DFT results

[PBE0@PBE] tungstenite (WS2) (P63/mmc): calculated bandgap energy = 2.1 eV [experiment: band gap 1.32 eV (indirect, bulk)]
[PBE0@PBE] BiSbSeTe2 (C2/m), ultrathin sheet, 1 layer: calculated bandgap energy = 1.7 eV
[DFT-HSE06] Pb3S2Se (C2/m), (100) surface plane, 19.3 Å film: calculated bandgap energy = 1.0 eV
[HSEsol] cubic antiperovskite Rb3OBr: calculated bandgap energy = 1.5 eV
[vdW-DF-C09] ordered Hf0.5Zr0.5O2 (I-4m2), (100) surface plane, 4.0 Å film: calculated bandgap energy = 4.4 eV
[DFT-PBEsol] MgTaNbO6 (P-421m), (100) surface plane, 9.5 Å film: calculated bandgap energy = 2.8 eV
[DFT-PBEsol] Mg3Sn (P63/mmc), (0001) surface plane, 15.6 Å film: calculated bandgap energy = 0.0 eV
[rSCAN] In (P63/mmc), (0001) surface plane, 5.4 Å film: calculated bandgap energy = 0.0 eV [experiment: bulk In (phase not stated): band gap 0 eV (a metal, no gap)]
[SCAN] HfTiO4 (P21/m), (010) surface, 5.5 Å film (remark: doubtful: the cell's symmetry or starting geometry may have kept it from a lower structure): calculated bandgap energy = 4.0 eV [experiment: HfTiO4 (orthorhombic, Pbcn): optical gap 3.42 eV (film, as deposited, indirect allowed transition, XPS Hf:Ti 0.48:0.52, optical absorption)]
[r²SCANh] Hg4TeSe3 (P-43m): calculated bandgap energy = 0.3 eV
[HSE03] LaLuO3 (P3m1): calculated bandgap energy = 5.4 eV [experiment: LaLuO3 (Pnma): optical gap 5.6 eV (at an unstated temperature, on a single crystal)]
[PBE0@PBE] c-BN, (110) surface plane, 6.4 Å film: calculated bandgap energy = 4.4 eV [experiment: bulk BN (cubic, F-43m): band gap 6.1 eV (single crystal, indirect, absorption onset, reflectance and transmittance)]
[PBE+D3(BJ)] HfSSe (P3m1), ultrathin sheet, 5 layers: calculated bandgap energy = 0.6 eV
[PBE+D3] GaAl2N3 (P3m1): calculated bandgap energy = 3.1 eV [experiment: GaAl2N3 (alloy, P63mc): band gap 4.87 eV (film, optical transmittance and reflectance)]
[rev-vdW-DF2] W2MoSi6 (C2/m), (100) surface plane, 11.8 Å film: calculated bandgap energy = 0.0 eV
[vdW-DF-cx] WMoIrCo5 (Amm2): calculated bandgap energy = 0.0 eV
[rev-vdW-DF2] MnP2GeSe6 (C2), ultrathin sheet, 1 layer: calculated bandgap energy = 0.7 eV
[optB88-vdW] BaPb3S4O12 (Pm): calculated bandgap energy = 3.9 eV
[DFT-PBEsol] CuSn4, (110)-oriented film, about 8 Å thick: calculated bandgap energy = 0.0 eV
[DFT-PBEsol] AlCo (P-6m2), (11-20) surface plane, 5.4 Å film: calculated bandgap energy = 0.0 eV [experiment: bulk AlCo (Pm-3m): band gap 0 eV (metallic, no gap)]
[DFT-PBEsol] ZrO2 (P42/nmc), (100) surface plane, 9.0 Å film: calculated bandgap energy = 3.0 eV [experiment: bulk ZrO2 (tetragonal, P42/nmc): band gap 5.8 eV]
[DFT-HSE06] 2H-ScCuO2: calculated bandgap energy = 3.8 eV [experiment: ScCuO2 (phase not stated): optical gap 3.3 eV]
[PBE+D3(BJ)] ordered Ba0.75Sr0.25 (Fm-3m), (110) surface plane, 13.7 Å film: calculated bandgap energy = 0.0 eV
[HSE06@PBE] PbF2 (Fm-3m), (111) surface plane, 6.9 Å film: calculated bandgap energy = 5.8 eV [experiment: bulk PbF2 (Fm-3m): band gap 5.84 eV (298 K, reflectance)]